Computed values

Task: estimate the PBE+U result for orthorhombic MgMnB3O7 (space group Cmme).
Answer: net magnetic moment μ 0.33 μ_B/atom

Q: What does TPSS give for a sheet of CdInAlTe4 (remark: doubtful: it includes the strain energy of another functional's geometry)?
A: The formation enthalpy is -0.32 eV atom⁻¹.

Task: estimate the SevenNet-0 (machine-learned potential) result for tetragonal CoPdNi2 (space group I4/mmm) (remark: without LO-TO splitting).
Answer: highest optical phonon frequency at Γ 249 1/cm

Q: What does PBE give for KBiTe2 (space group R-3m) (remark: without LO-TO splitting)?
A: The highest optical phonon frequency at Γ is 123 1/cm.

Task: estimate the r2SCAN result for NaBiTi2O6 (space group C2/m).
Answer: calculated E_g (direct) 3.230 eV
When NaBiTi2O6 (alloy, R3c) is measured, the band gap is 3.26 eV (diffuse reflectance).

Q: What does r2SCAN give for cubic Sr2WMoO6 (space group Fm-3m)?
A: The D(E) averaged from about 0.2 eV below to about 0.2 eV above E_F is 0.185 states/eV per atom.

Q: What does rev-vdW-DF2 give for WMo3Te8 (space group Pmm2) (-2% uniaxial strain along [001])?
A: The unit-cell parameter a is 3.551 Å, the cell length b is 14.13 Å, the length of lattice vector c is 6.001 Å, the D_calc is 8.230 g/cm³, the mean nearest-neighbour distance is 2.718 Å and the minimum first-shell distance around Te is 2.717 Å.

Q: What does r2SCAN give for orthorhombic TaNbP2 (space group Pmm2) (uniaxially strained by +0.5% along [100])?
A: The D(E) averaged from about 0.2 eV below to about 0.2 eV above E_F is 0.160 states/eV per atom.

Q: What does r²SCAN+rVV10 give for orthorhombic Sn2SiGeO8 (space group Pmmm) ((001)-plane biaxial strain: +1%, cell clamped out of plane)?
A: The calculated E_g (direct) is 1.510 eV.

Q: What does LDA+SOC give for MoC (space group F-43m) (on the lattice of TaC) (remark: without LO-TO splitting)?
A: The highest optical phonon frequency at Γ is 505 1/cm.

Task: estimate the rev-vdW-DF2 result for GeBi2Sb2I2 (space group R-3m) (remark: doubtful: differences from other cells or methods may come from unequal k-meshes, smearings or other settings).
Answer: average electron effective mass 0.10 m₀

Q: What does r2SCAN give for tetragonal YPaO4 (space group I41/amd) ((001)-plane biaxial strain: +4.5%, cell clamped out of plane)?
A: The calculated VBM–CBM gap is 2.80 eV.

Task: estimate the LDA result for Ni2SiO4 spinel.
Answer: maximum site-projected spin moment 1.531 μB
In experiments on Ni2SiO4 (Pnma), the ordered moment is 2.03 μB (for Ni, 2 K, neutron powder diffraction).

Q: What does PBEsol give for Sr2HfTiO6 (space group Amm2) (+3% biaxial strain in the (001) plane)?
A: The strain energy E_s is 21.84 meV/atom and the average in-plane stress (tensile positive) is 8.612 GPa.

Task: estimate the PBE result for monoclinic Pb2TeSeO6 (space group Pm) (uniaxially strained by -3% along [010]).
Answer: calculated E_g (direct) 2.775 eV

Task: estimate the PBEsol result for cubic LaIr2 (space group Fd-3m) (remark: without LO-TO splitting).
Answer: highest optical phonon frequency at Γ 202 1/cm

Q: What does PBEsol give for hexagonal MnSb (space group P63/mmc) (remark: doubtful)?
A: The D(E) averaged from about 0.2 eV below to about 0.2 eV above E_F is 0.646 states/eV per atom and the average Fermi velocity is 3.634 10⁵ m/s.

Q: What does PBEsol give for orthorhombic Ta2O5 (space group Pmm2) (-3.6% uniaxial deformation along [010], cell otherwise fixed) (remark: doubtful)?
A: The strain energy E_s is 17.76 meV/atom.

Task: estimate the PET-OMat-S (machine-learned potential) result for Ba2HfTe4 (space group I4/mmm) (+0.8% biaxial strain in the (001) plane).
Answer: strain energy E_s 1.040 meV/atom and average in-plane stress (tensile positive) 0.524 GPa

Task: estimate the PBEsol result for tsumgallite (HGaO2).
Answer: longest H bond length in the first coordination shell 1.043 Å

Q: What does HSE06@PBE give for orthorhombic Ca3SnSe4 (space group Pmmm)?
A: The calculated VBM–CBM gap is 1.55 eV.

Task: estimate the r2SCAN result for trigonal LuYO3 (space group P3m1) (remark: doubtful: it includes the strain energy of another functional's geometry).
Answer: formation enthalpy -3.78 eV atom⁻¹

Q: What does PET-OMat-S (machine-learned potential) give for L11 PtCo (remark: not the ground state)?
A: The formation enthalpy is -0.04 eV atom⁻¹.
Measurements on PtCo (P4/mmm) find a formation enthalpy of -25 kJ/mol (thermochemical compilation).

Task: estimate the Stillinger-Weber (force field) result for orthorhombic Hg4SeTe2S (space group Aem2) (-1.5% isotropic strain within the (001) plane).
Answer: strain energy E_s 2.404 meV/atom and average in-plane stress (tensile positive) -0.854 GPa

Q: What does HSE06@PBE give for trigonal GaAlN2 (space group P3m1) (-0.5% isotropic strain within the (0001) plane)?
A: The calculated VBM–CBM gap is 4.12 eV.

Q: What does PET-MAD-S 1.6 (machine-learned potential) give for hexagonal BaAlPb (space group P-6m2) (remark: without LO-TO splitting)?
A: The highest optical phonon frequency at Γ is 258 1/cm.

Task: estimate the RPBE result for monoclinic Ta3NbO10 (space group Cm) (+0.75% isotropic strain within the (100) plane) (remark: doubtful).
Answer: hole effective mass m_h* harmonically averaged over directions 2.090 m₀

Q: What does PBEsol give for MoCoSi (space group F-43m)?
A: The average volume per atom is 13.8 Å³/atom.

Task: estimate the PBE+D3(BJ) result for beta-BiF3.
Answer: formation enthalpy -2.49 eV atom⁻¹
When it is measured, the formation enthalpy is -899.6 kJ/mol, or -2.331 eV/atom (solution calorimetry).

Task: estimate the PBEsol result for monoclinic ZrTi3Si4 (space group Pm) ((001)-plane biaxial strain: +3.6%, cell clamped out of plane).
Answer: mean nearest-neighbour distance 2.566 Å, minimum first-shell distance around Ti 2.607 Å and longest Ti bond length in the first coordination shell 2.862 Å

Q: What does r²SCAN+rVV10 give for orthorhombic WSe3 (space group Pbca) (remark: doubtful: it relaxed to a cell whose proportions differ from the given one's by over 8%)?
A: The formation enthalpy is -0.13 eV atom⁻¹.

Task: estimate the PBEsol result for a 2D sheet of Sb4S3SeTe2 (uniaxial ΔL/L_0 = +1.2% along the in-plane direction orthogonal to a shortest lattice vector) (remark: doubtful).
Answer: electron affinity χ 4.63 eV